Computed values

When PbSeO4 (Pnma) is measured, the volume is 14.37 Å³/atom (diffraction).
Q: What does revPBE give for monoclinic lead selenate (PbSeO4) [C2/c, monoclinic]?
A: The atomic volume is 17.6 Å3/atom.

Q: What does GGA-PBEsol give for orthorhombic Hf2ZrTiO8 [Pmm2, orthorhombic]?
A: The atomic volume is 10.6 Å3/atom.

Task: estimate the rigid-ion Morse (force field) result for SnGeTi2O8 [P3].
Answer: atomic volume 23.4 Å3/atom

Task: estimate the optB88-vdW result for monoclinic Pt3CoGeSi3 [Pm, monoclinic] (at p = 16 GPa).
Answer: atomic volume 13.9 Å3/atom

Task: estimate the PET-OMAD-S (machine-learned potential) result for monoclinic ZrTi5N6 [C2/m, monoclinic] ([100] axis strained uniaxially by +0.5%).
Answer: atomic volume 9.8 Å3/atom

Q: What does PET-OMat-S (machine-learned potential) give for tetragonal Ba3SnTi2O9 [P4/mmm, tetragonal] ([001] axis strained uniaxially by +1.6%)?
A: The atomic volume is 13.8 Å3/atom.

Task: estimate the r²SCAN result for hexagonal Cs3HBr2 [P-6m2, hexagonal].
Answer: atomic volume 43.9 Å3/atom

As measured, unstrained TiSe2 (P-3m1) has a volume of 21.60 Å³/atom (diffraction).
Q: What does LDA give for 1T-titanium diselenide (+1.5% (0001) biaxial strain)?
A: The atomic volume is 20.5 Å3/atom.